PBE0 run on fluorite-type MgF2 finished: calculated energy band gap = 9.46 eV; vs experiment: MgF2 (P42/mnm): band gap = 12.4 eV (reflectance)
GW (G0W0 from PBEsol) run on ScInN2 [P4/mmm] finished: calculated minimum direct band gap = 1.415 eV